Simulation summary

Formula & Symmetry & Case & measured & Functional & Result \\
\hline
Ga$_2$BSbAs$_2$ & No. 156 & - & - & r2SCAN & lattice constant a 3.904 Å; lattice constant c 9.653 Å; density 5.497 g/cm³; mean distance to the nearest neighbour 2.298 Å; shortest distance between two atoms 2.084 Å \\
RuRhAl$_2$ & No. 123 & - & - & PBEsol & lattice constant a 2.971 Å; lattice constant c 5.952 Å \\
ScInGa$_2$Se$_6$ & No. 164 & arsenic-on-selenium substitution (next to 3 Ga), site fraction 1/18 & - & r2SCAN & lattice constant a 3.945 Å; mean distance from the doped site to its 3 nearest neighbours 2.429 Å; change in volume per atom 0.449 % \\
Mo$_3$ReTe$_8$ & No. 25 & - & - & r2SCAN+rVV10 & lattice constant a 3.499 Å; lattice constant b 14.27 Å; lattice constant c 6.155 Å \\
InGaNAs & No. 156 & - & - & PBE & lattice constant a 3.709 Å; lattice constant c 6.624 Å \\
chalcopyrite lithium indium telluride & - & - & a = 6.398, c = 12.46 Å, density 4.87 g/cm³ (tetragonal) & PBE & lattice constant a 6.520 Å; lattice constant c 12.77 Å; density 4.611 g/cm³; mean distance to the nearest neighbour 2.792 Å; shortest distance between two atoms 2.779 Å \\
In4ScAlN6 & P3m1 & - & - & PBEsol & lattice constant a 3.456 Å; lattice constant c 16.72 Å; density 5.909 g/cm³; mean distance to the nearest neighbour 2.070 Å; mean distance from N to its nearest neighbour 2.060 Å \\
BAl$_3$As$_4$ & No. 38 & - & - & PBEsol & lattice constant a 3.842 Å; lattice constant b 7.754 Å; lattice constant c 11.01 Å \\
CoNi$_3$Si$_8$ & No. 47 & - & - & PBE & lattice constant a 3.828 Å; lattice constant b 5.401 Å; lattice constant c 7.656 Å \\
IGZO & No. 160 & nitrogen-on-oxygen substitution (next to 1 Ga and 3 Zn), site fraction 1/16 & - & PBE & lattice constant a 3.358 Å; lattice constant c 26.24 Å; mean distance from the doped site to its 4 nearest neighbours 1.998 Å; change in volume per atom 0.207 % \\
CoAl$_2$ & No. 164 & gallium-on-aluminum substitution, x_Ga = 5.56% & - & PBEsol & lattice constant a 2.759 Å; lattice constant c 6.061 Å; mean distance from the doped site to its 3 nearest neighbours 2.449 Å; change in volume per atom 0.027 % \\
SiGe & P3m1 & - & - & PBEsol & lattice constant a 3.920 Å; lattice constant c 25.74 Å \\
YScGa$_4$N$_6$ & No. 8 & - & - & PBEsol & lattice constant a 5.805 Å; lattice constant b 10.08 Å; lattice constant c 5.198 Å; β of the conventional cell 90.15 ° \\
Zr$_2$InC MAX phase & - & - & a = 3.34, c = 14.91 Å (MAX phase) & PBEsol & lattice constant a 3.331 Å; lattice constant c 14.93 Å \\
fluorite-type nickel disilicide & - & - & a = 5.395 Å (fluorite), density 4.859 g/cm³ (C1, X-ray) & PBE & lattice constant a 5.443 Å; density 4.731 g/cm³; mean distance to the nearest neighbour 2.357 Å; shortest distance between two atoms 2.357 Å \\
Pt$_{10}$In$_2$AsP & No. 47 & gallium-on-platinum substitution (site 5 of 5), x_Ga = 10% & - & LDA & lattice constant a 3.874 Å; lattice constant b 7.089 Å; lattice constant c 8.068 Å; mean distance from the doped site to its 12 nearest neighbours 2.797 Å; change in volume per atom 1.130 % \\
ordered In$_{0.75}$Ga$_{0.25}$P & No. 38 & tin-on-gallium substitution, -0.75% biaxial strain in the (001) plane, 1/4 doping & - & PBEsol & lattice constant a 4.048 Å; lattice constant b 8.100 Å; lattice constant c 11.81 Å; mean distance from the doped site to its 4 nearest neighbours 2.599 Å; change in volume per atom 1.517 % \\
In$_2$Ga$_3$AlSb$_6$ & No. 1 & - & - & r2SCAN & lattice constant a 4.444 Å; lattice constant b 7.713 Å; lattice constant c 11.75 Å \\
Mg4GaBi & R-3m & Pb substituting for Bi, 14.3% Pb & - & PBEsol & lattice constant a 4.670 Å; lattice constant c 23.52 Å; mean distance from the doped site to its 8 nearest neighbours 2.958 Å; change in volume per atom -0.297 % \\
ordered Mg$_{0.75}$Hg$_{0.25}$F$_2$ & No. 10 & - & - & r2SCAN & lattice constant a 4.684 Å; lattice constant b 3.114 Å; lattice constant c 9.939 Å; density 4.875 g/cm³; mean distance to the nearest neighbour 2.001 Å; mean distance from Hg to its 6 nearest neighbours 2.299 Å \\
TaMoN$_2$ & No. 143 & indium-on-molybdenum substitution (site 2 of 3), site fraction 1/9 & - & r2SCAN & lattice constant a 5.191 Å; lattice constant c 5.793 Å; mean distance from the doped site to its 6 nearest neighbours 2.246 Å; change in volume per atom 1.414 % \\
Na$_3$I$_2$Br & No. 187 & - & - & PBEsol & lattice constant a 4.322 Å; lattice constant c 11.46 Å; density 3.607 g/cm³; mean distance to the nearest neighbour 3.113 Å; shortest distance between two atoms 3.040 Å \\
YbMg$_2$SbBi & No. 156 & potassium-on-ytterbium substitution, x_K = 25% & - & PBE & lattice constant a 4.732 Å; lattice constant c 7.788 Å; mean distance from the doped site to its 6 nearest neighbours 3.402 Å; change in volume per atom 2.938 % \\
ordered Mg$_{0.5}$Zn$_{0.5}$O & No. 123 & - & - & r2SCAN & lattice constant a 2.999 Å; lattice constant c 4.235 Å \\